First-principles data

| Formula | Space group | Case | Method | Result | experimental value |
|---|---|---|---|---|---|
| Ta₂CAl (112̄0) surface | #166 | 9.2 Å thick | PET-OMat-S (machine-learned potential) | surface energy per unit area 2.45 J/m² | - |
| MgCo3O4 | P2/m | Fe substituting for Co (site 1 of 2), 1 in 12 | DFT-PBEsol | density of states within about 0.4 eV of the Fermi energy 0.677 states/eV per atom; spin polarisation near the Fermi level 7.30 %; net spin magnetisation per cell 1.136 Bohr magnetons; maximum atom-resolved spin moment 3.261 Bohr magnetons | - |
| indium(II) telluride (InTe) | #12 | (010)-oriented surface, 8.8 Å thick | PW91 | calculated smallest direct gap 0.658 eV | bulk InTe (I4/mcm): band gap = 0.22 eV (polycrystal, optical absorption) |
| AlIn₂Sb₃ (112̄0) surface | #156 | 4.5 Å thick | DFT (LDA) | CBM depth below vacuum 3.76 eV | - |